Calculated properties

We ran PBEsol on As1 Lu2 O8 P1 in I-4m2 ((100) in-plane biaxial strain of -1.6%) and found that its atomic volume is 11.5 Å³/atom.
We ran PBEsol on O8 Si1 Sn3 in C2/m and found that its atomic volume is 11.0 Å³/atom.
We ran rigid-ion Morse (force field) on SrAl2ZrO6 in R32 (at 12 GPa) and found that its atomic volume is 9.8 Å³/atom.
We ran PET-MAD-S 1.6+D3(BJ) (machine-learned potential) on W3MoS4Se4 in Pm (-0.75% uniaxial strain along [010]) and found that its atomic volume is 19.3 Å³/atom.
When intermetallic CoRu in Pmm2 is calculated with PBEsol, the atomic volume is 11.8 Å³/atom.
When scandium lead niobium oxide (ScPb2NbO6) in P4/mmm is calculated with r2SCAN, the atomic volume is 13.5 Å³/atom.
When titanium oxide (TiO2) in P3_221 (+1.6% uniaxial strain parallel to [1-100]) is calculated with PBEsol, the atomic volume is 19.8 Å³/atom. Experiment gives unstrained TiO2 (P42/mnm) a volume of 10.40 Å³/atom (diffraction).
We ran PBE on gallium aluminum phosphide (GaAlP2) in P-4m2 ((001) in-plane biaxial strain of +1%) and found that its atomic volume is 21.1 Å³/atom.
We ran PBEsol+D3 on CsCl-type CsBr (at 4 GPa) and found that its atomic volume is 32.1 Å³/atom.
When Mo4 S1 Se7 in P3m1 ((0001) in-plane biaxial strain of +1.6%) is calculated with SevenNet-l3i5+D3(BJ) (machine-learned potential), the atomic volume is 20.2 Å³/atom.
When Sr2Zn3O5 in Immm (at 4 GPa) is calculated with rigid-ion Morse (force field), the atomic volume is 12.4 Å³/atom.
When GeSiO4 in C2221 (+1% biaxial strain in the (010) plane) is calculated with LDA, the atomic volume is 13.4 Å³/atom.
When Al2 As1 P1 in P-4m2 (+1% uniaxial strain parallel to [110]) is calculated with GFN1-xTB (tight binding), the atomic volume is 21.6 Å³/atom.
We ran PBE on C1 N3 Nb1 Ta3 in Cm (at 12 GPa) and found that its atomic volume is 12.7 Å³/atom.
We ran PET-MAD-S 1.6 (machine-learned potential) on B1 F2 Mg2 Na1 O3 in R32 (at 5 GPa) and found that its atomic volume is 11.3 Å³/atom.
We ran LDA+U on bismuth iron aluminum oxide (Bi2FeAlO6) in R-3 ((0001) in-plane biaxial strain of +1%) and found that its atomic volume is 11.3 Å³/atom.
We ran SevenNet-l3i5 (machine-learned potential) on B31 NiSi ((001) in-plane biaxial strain of +2.4%) and found that its atomic volume is 12.3 Å³/atom. When unstrained NiSi (Pnma) is measured, the volume is 12.10 Å³/atom (diffraction).
When lead tin titanium oxide (Pb2SnTiO6) in P4/mmm is calculated with PBE, the atomic volume is 13.2 Å³/atom.
We ran rev-vdW-DF2 on CdI2-type CoBr2 and found that its atomic volume is 23.6 Å³/atom.
We ran PBE on pyrochlore Y2Hf2O7 in Fd-3m (+0.5% uniaxial strain parallel to [110]) and found that its atomic volume is 13.2 Å³/atom.
We ran LDA on spinel Si3N4 and found that its atomic volume is 8.1 Å³/atom. As measured, Si3N4 (P63/m) has a volume of 10.40 Å³/atom (295 K, diffraction).
We ran SevenNet-0 (machine-learned potential) on titanium hafnium niobium oxide (TiHf2NbO8) in Pmmm ((100) in-plane biaxial strain of -1.2%) and found that its atomic volume is 12.0 Å³/atom.
When S1 Se1 Zn2 in R3m is calculated with CHGNet 0.3.0+D3(BJ) (machine-learned potential), the atomic volume is 21.1 Å³/atom.
We ran PET-MAD-S 1.6 (machine-learned potential) on tungsten titanium ruthenium oxide (WTiRu2O8) in P2/m and found that its atomic volume is 10.7 Å³/atom.